Computed values

GGA-PBE predicts that the (010) surface of Na2CdCl4 (space group Pbam) (11.8 Å film) has a VBM depth below vacuum of 7.1 eV.
HSE06@PBE gives ordered Ga0.5Al0.5As (100) (space group Pmn21) (10.1-Å-thick slab) a CBM depth below vacuum of 4.1 eV.
GGA-PBEsol predicts that beta-Ge3N4 (remark: doubtful) has a ΔH_f of -0.2 eV per atom. In the lab, Ge3N4 (phase not stated) shows a formation enthalpy of -15.7 kcal/mol (298 K).
WC gives Ba1 Mg4 Y1 (space group P-6m2) a calculated bandgap of 0.0 eV.
GGA-PBE predicts that Ta (001) (space group Im-3m) (16.4-Å-thick slab) (remark: doubtful: it includes the strain energy of another functional's geometry) has an E_surf of 2.5 J/m2. In the lab, Ta (bcc, Im-3m) shows a mean surface energy of 2.9 J/m² (value for 0 K).
GGA-PBE gives Nb1 Te4 (space group P4/mcc) a mean atomic volume of 30 Å³ per atom. In experiments on it, the volume is 28.88 Å³/atom (diffraction).
HSE gives Bi1 Cl4 Li1 (space group C2/m) a calculated bandgap of 3.7 eV.
PW91 predicts that ordered GaP0.8As0.2 (100) (space group Imm2) (3.9-Å-thick slab) has a VBM depth below vacuum of 5.6 eV.